Calculated properties

Compound  Space group  System  Functional  Remark  Maximum site-projected spin moment [μB]  measured
orthorhombic Co1 Ni3 O4  Cmmm  uniaxial ε_[001] = +3%, ε⊥ = 0  r²SCAN+rVV10  -  2.586  -
tetragonal Cd1 Cu2 O6 Sn3  P4mm  -  DFT-HSE06  doubtful  0.627  -
BaCrO2  P4/mmm  -  PBE+U  -  3.468  -
orthorhombic Ge2 Ni4 Sc5 Si4  Immm  -  DFT-PBE  -  0.000  -
hexagonal MnTe (manganese monotelluride)  P63/mmc  at 1 GPa  DFT-r2SCAN  -  4.119  MnTe (P63/mmc): ordered moment 4.62 μB (for Mn, at 2 K, by neutron diffraction, on a single crystal)
rutile nickelous fluoride  P42/mnm  -  DFT-r2SCAN  not the ground state  1.724  ordered moment 2 μB (tetragonal, for Ni, 23 K)
TiCl3 (titanous chloride)  -  sheet  PW91  -  0.801  -
R-phase bismuth iron oxide  -  -3% uniaxial deformation along [1-100]  DFT (LDA)  -  3.792  unstrained BiFeO3 (perovskite, R3c): ordered moment 3.7 μB (for Fe, neutron diffraction)
tetragonal As2 Ba2 Mn3 O2  I4/mmm  in the unit cell of Ba2Zn3As2O2  HSEsol  -  4.045  -
trigonal Cr2 Pd21 Ti5  P-3m1  -  DFT-PBE  -  3.120  -
monoclinic Cr3 Li1 O6  P2  -  DFT-r2SCAN  -  2.690  -
monoclinic Cr1 Na1 S4 Te1  P2/m  -  SCAN  -  2.870  -